We ran GGA-PBEsol on bismuth sulfide (Bi2S3) in P31c and found that its hole effective mass m_h* harmonically averaged over directions is 0.474 m0.

We ran GGA-PBEsol on VPt3 in P63/mmc and found that its computed band gap is 0.00 eV.

We ran SCAN+rVV10 on Sc6SeTe8 in P3m1 (+2% biaxial strain in the (0001) plane) and found that its computed band gap is 0.82 eV.

We ran GGA-PBEsol on CoRu2Ni2 in I4mm (remark: doubtful) and found that its net magnetic moment μ is 0.24 Bohr magnetons per atom.

We ran HSE on Nb3WSi2C6 in P3m1 (shear strain of +1.5% between the [11-20] and [0001] directions) (remark: doubtful: the average over energy may be far from the value at the Fermi level itself, and can even change the other way) and found that its near-Fermi-level density of states (DOS, window half-width ≈ 0.4 eV) is 0.303 states/eV per atom.

When SnO2 in P6222 is calculated with HSE, the atomic volume is 22.7 Å^3/atom. As measured, SnO2 (P42/mnm) has a volume of 11.92 Å³/atom (diffraction).

We ran TASK on BaSr3O4 in Pm-3m and found that its conduction-band effective mass is 0.52 m0.

When CrB-type scandium monosilicide in Cmcm (under biaxial strain of +3% in the (100) plane) is calculated with r²SCAN, the near-Fermi-level density of states (DOS, window half-width ≈ 0.2 eV) is 0.544 states/eV per atom, the average electron speed at the Fermi level is 4.255 10⁵ m/s, the E_strain is 21.22 meV atom⁻¹ and the ⟨σ_∥⟩ (tension positive) is 5.890 GPa.

We ran GGA-PBEsol on RuIn3 in P42/mnm (under biaxial strain of +2% in the (110) plane) and found that its atomic volume is 22.6 Å^3/atom.

We ran HSE06+D3(BJ) on manganese(II) bromide (MnBr2) in C2/m (remark: doubtful) and found that its conduction-band effective mass is 1.31 m0.

We ran PBEsol+D3 on SrCaSn2O6 in P4/mmm and found that its conduction-band effective mass is 0.22 m0.

When Mn5Pt in Cmmm is calculated with HSE, the computed band gap is 0.00 eV.